* WTa2CN2 in Amm2, no. 38: DFT-LDA electronic DOS in a window of about ±0.2 eV centered on the Fermi energy 0.137 states/eV per atom
* CeBaNaSbO6 in F-43m, no. 216: PBE0 calculated minimum direct band gap 4.774 eV
* GaAlSc2O6 in R3, no. 146, +1.2% biaxial strain in the (0001) plane: HSE06 hybrid DFT calculated band gap 6.30 eV
* AlAgPd2Li4 in R-3m, no. 166: rev-vdW-DF2 electronic DOS in a window of about ±0.2 eV centered on the Fermi energy 0.317 states/eV per atom
* La2Cl3I3 in Amm2, no. 38, -0.75% uniaxial strain along [100]: optB88-vdW elastic strain energy 0.266 meV/atom, applied uniaxial stress (σ > 0 for tension) -0.354 GPa
* Pb2GeSiO8 in Pm, on the lattice of Sn2GeSiO8: SCAN calculated minimum direct band gap 1.093 eV
* TaAlBa2Se6 in P4/mmm, no. 123, at 3 GPa: DFT (PBE) electronic DOS in a window of about ±0.2 eV centered on the Fermi energy 0.212 states/eV per atom
* wurtzite GaP in P63mc, +1% biaxial strain in the (0001) plane: PBE+D2 average volume per atom 20.2 Å³ per atom [measured: unstrained GaP (F-43m): volume = 20.24 Å³/atom (diffraction)]